Ti3V3Mo2WCo3 in Imm2 by HSE06 -> calculated band gap Eg 0.00 eV
In2AlAs2Sb in I-4m2, at 3 GPa by PBEsol -> calculated band gap Eg 0.25 eV
1T-SnSe2 in P-3m1, no. 164, +1.5% biaxial strain in the (0001) plane by HSE06+D3(BJ) -> calculated band gap Eg 1.21 eV [experiment: unstrained SnSe2 (P-3m1): band gap 1.0 eV]
tetragonal BaAg2SiSe4 in I-42m, no. 121, +1.5% biaxial strain in the (001) plane by HSE06 -> calculated band gap Eg 1.10 eV [experiment: unstrained BaAg2SiSe4 (tetragonal, I-42m): band gap 1.83 eV]
monoclinic RuAl in P2/m, no. 10, on the lattice of AgAl by HSE06 -> calculated band gap Eg 0.00 eV [experiment: unstrained RuAl (Pm-3m): band gap 0 eV (metallic, no gap)]
trigonal SnGeTe3 in P-31m, no. 162 by LAK -> calculated band gap Eg 0.00 eV
tetragonal SnSi2 in I-4m2, no. 119, +2% biaxial strain in the (001) plane by evGW0@r²SCAN -> calculated band gap Eg 0.57 eV
tetragonal Ti4AuAg in P4/mmm, no. 123 by HSE06 -> calculated band gap Eg 0.00 eV
cubic GaAs2 in Pa-3, no. 205 by r2SCAN -> calculated band gap Eg 0.00 eV
tetragonal SrCuGe3 in I4mm, no. 107, on the lattice of SrPtGe3 by r2SCAN -> calculated band gap Eg 0.00 eV
monoclinic FeAsTe in P2_1/c, no. 14, -3% uniaxial strain along [010] by HISS -> calculated band gap Eg 1.81 eV
A15 V3Ir in Pm-3n, no. 223, +1.5% shear strain between [001] and [110] by PBEsol -> calculated band gap Eg 0.00 eV [experiment: unstrained V3Ir (A15, Pm-3n): band gap 0 eV (a metal, no gap)]
orthorhombic Hf2TaN3 in Immm, no. 71 by HSE06 -> calculated band gap Eg 0.00 eV
orthorhombic Ca2Mg3InZn4 in C222, no. 21 by HSE06 -> calculated band gap Eg 0.00 eV
Sn3SiO8 in P-4m2, at 2.5 GPa by PBEsol -> calculated band gap Eg 1.12 eV
orthorhombic RbBa2TaO5 in Immm, no. 71, +1.6% biaxial strain in the (010) plane by r2SCAN -> calculated band gap Eg 3.59 eV
SrSnF6 in R-3m by r²SCAN+rVV10 -> calculated band gap Eg 5.80 eV
hexagonal ZnS in P6_222, no. 180 by evGW@r²SCAN -> calculated band gap Eg 3.01 eV [experiment: ZnS (phase not stated): band gap 3.68 eV (bulk, approximate value)]
trigonal Ga3AlP2Sb2 in P3m1, no. 156 by PBEsol -> calculated band gap Eg 0.00 eV
SiGe in P3m1 by HSE06 -> calculated band gap Eg 1.06 eV [experiment: Si0.5Ge0.5 (alloy, amorphous): optical gap 1.43 eV (film, hydrogenated a-Si,Ge:H, about 50 at.% Ge, magnetron sputtered, Tauc plot)]
W2GaC in R3m, +2.4% biaxial strain in the (0001) plane, other dimensions held by optB86b-vdW -> calculated band gap Eg 0.00 eV
B-type Y2O3, +1.12% shear strain between [100] and [010] by HSE06 -> calculated band gap Eg 5.60 eV [experiment: unstrained Y2O3 (Ia-3): band gap 5.5 eV]
monoclinic Zr3S4Se2 in Cm, no. 8 by rVV10 -> calculated band gap Eg 0.65 eV
trigonal Cs2LiIrCl6 in P-3m1, no. 164 by mBJ -> calculated band gap Eg 2.83 eV
AuCu2PS4 in I-42m by optPBE-vdW -> calculated band gap Eg 0.57 eV
Cu2SbNS8 in C2 by DD-r²SCANH -> calculated band gap Eg 1.60 eV
Cd4S2SeTe in Amm2 by HSE06 -> calculated band gap Eg 1.20 eV
cubic SrAg5 in F-43m, no. 216, on the lattice of LaAg5 by HISS+SOC -> calculated band gap Eg 0.00 eV
K4SiGeSb4 in I222 by HSE06 -> calculated band gap Eg 1.03 eV
monoclinic GeBiTe2Se in C2, no. 5, +0.5% biaxial strain in the (001) plane by DD-r²SCANH -> calculated band gap Eg 0.80 eV
rhombohedral Ba3Lu4O9 in R3, no. 146, +0.75% uniaxial strain along [1-100] by DD-r²SCANH -> calculated band gap Eg 6.04 eV [experiment: unstrained Ba3Lu4O9 (R3): band gap 5.64 eV (powder, diffuse reflectance)]
trigonal GaInAsBi in P3m1, no. 156 by r2SCAN -> calculated band gap Eg 0.00 eV